1. SrHf2Pt2 (space group I4/mmm, #139): r2SCAN V/N 23.4 A^3/atom
2. SrAlInSnO6 (space group R3, #146): PBEsol V/N 14.4 A^3/atom
3. ordered Hf0.5Ti0.5N (space group R-3m, #166): PET-OMat-S (machine-learned potential) V/N 10.7 A^3/atom
4. Sc5Rh (space group C2/m, #12): r2SCAN V/N 22.1 A^3/atom
5. SrInGeH (space group P3m1): LAK V/N 23.1 A^3/atom
6. Lu2CN2O2 (space group P-3m1): SevenNet-0 (machine-learned potential) V/N 13.2 A^3/atom
7. AlNb2Mo3 (space group P2/m, #10): PBEsol V/N 15.9 A^3/atom
8. TaCo5 (space group Cmmm, #65): SevenNet-l3i5 (machine-learned potential) V/N 11.7 A^3/atom
9. Hf2SnS2Se4 (space group P3m1, #156): r2SCAN+D3(BJ) V/N 24.5 A^3/atom
10. ZnPdP (space group F-43m, #216): HSE12s V/N 15.8 A^3/atom
11. Ca2SnSe2S (space group Imm2, #44): r2SCAN V/N 25.8 A^3/atom
12. LuZr3In2 (space group P-3m1): r2SCAN-L V/N 23.3 A^3/atom
13. PbPtS3Se (space group C2/m, #12): r2SCAN V/N 24.7 A^3/atom
14. HfSnS3Se (space group Pm): LDA V/N 22.2 A^3/atom
15. GaS (space group R-3m), -1% uniaxial strain along [0001]: PET-OMat-S+D3(BJ) (machine-learned potential) V/N 21.3 A^3/atom; vs lab value: unstrained GaS (P63/mmc): volume 21.57 Å³/atom (diffraction)
16. ZrPt3S8 (space group P-3m1, #164): LDA V/N 18.2 A^3/atom